Computed values

crystal & space group & functional & remark & average volume per atom [A^3/atom] & measured \\
\hline
Hf$_{2}$SnSiO$_{8}$ & P$\bar{1}$ & DFT-PBEsol & - & 10.3 & - \\
Si$_{3}$C$_{2}$Ge & I$\bar{4}$m2 & DFT-PBEsol & - & 13.1 & - \\
SnGe & Iba2 & PET-OMAD-S (machine-learned potential) & - & 25.9 & - \\
WMo & Cmmm & DFT-PBEsol & - & 15.5 & - \\
Y$_{2}$Sc$_{2}$AlInN$_{6}$ & C2 & SevenNet-0 (machine-learned potential) & - & 12.4 & - \\
LiCuSn$_{2}$ & P$\bar{3}$m1 & MACE-MPA-0 (machine-learned potential) & - & 21.3 & - \\
IrPtSi2 & P21/m & MACE-MPA-0 (machine-learned potential) & - & 14.9 & - \\
Cs2Pb2Br3Cl3 & Fmmm & PET-OMAD-S+D3(BJ) (machine-learned potential) & - & 36.5 & - \\
CoCuSi$_{2}$ & Pmn2$_{1}$ & PET-OMat-S (machine-learned potential) & doubtful: it relaxed to a cell whose proportions differ from the given one's by over 8% & 12.5 & - \\
Cs$_{2}$MoTlF$_{6}$ & Fm$\bar{3}$m & DFT-PBE & - & 21.9 & volume 20.72 Å³/atom (diffraction) \\
Pt$_{3}$Se$_{2}$Te$_{4}$ & Cm & DFT-PBE & - & 24.7 & - \\
FeCoTe2 & Imm2 & DFT-PBEsol & - & 17.1 & - \\
SiAs$_{2}$O$_{7}$ & P6$_{3}$/m & DFT-r2SCAN & - & 12.9 & - \\
HgZnS$_{2}$ & P3m1 & PET-MAD-S 1.6 (machine-learned potential) & - & 22.7 & - \\
CdZn$_{3}$S$_{4}$ & Amm2 & PET-MAD-S 1.6 (machine-learned potential) & - & 22.0 & - \\
Ta$_{2}$V$_{2}$CN$_{3}$ & Fmm2 & DFT-r2SCAN & - & 9.9 & - \\
NaBa3N & P63/mmc & DFT-PBEsol & - & 41.2 & - \\
Al2B3N2P3 & Cm & DFT-PBEsol & - & 12.0 & - \\
Na$_{2}$InAl & I$\bar{4}$m2 & DFT-PBEsol & - & 22.4 & - \\
SiGe7 & P-43m & GFN1-xTB (tight binding) & - & 24.0 & - \\
Bi$_{2}$Sb$_{4}$Se$_{6}$Te$_{3}$ & C2/m & r²SCAN+D3(BJ) & - & 29.5 & - \\
AgBiSCl$_{2}$ & Cmcm & SevenNet-l3i5+D3(BJ) (machine-learned potential) & - & 23.5 & volume 24.02 Å³/atom (diffraction) \\
Ba$_{4}$SrAl$_{9}$ & R3m & PET-MAD-S 1.6 (machine-learned potential) & - & 27.3 & - \\
B$_{8}$N$_{4}$As$_{3}$P & R3m & DFT-PBEsol & - & 9.4 & - \\
CdSnO$_{3}$ & C2/m & DFT-PBE & - & 14.5 & - \\
HfSSe & P3m1 & PET-MAD-S 1.6+D3(BJ) (machine-learned potential) & - & 23.6 & - \\
Pd$_{3}$Ru$_{2}$PtSi$_{3}$ & Amm2 & MACE-MPA-0 (machine-learned potential) & - & 14.2 & - \\
Mg$_{2}$CdZnS$_{2}$O$_{2}$ & Pm & MACE-MPA-0 (machine-learned potential) & - & 17.7 & - \\
FeSnAs & Pmn21 & DFT-PBEsol & - & 17.4 & - \\
Na2TaNbO6 & R3 & DFT-PBE & - & 12.3 & - \\
wurtzite CdS & P63mc & DFT (LDA) & - & 24.1 & volume 25.12 Å³/atom (diffraction) \\
hcp Mg & P6$_{3}$/mmc & DFT-r2SCAN & - & 22.4 & volume 23.24 Å³/atom (diffraction) \\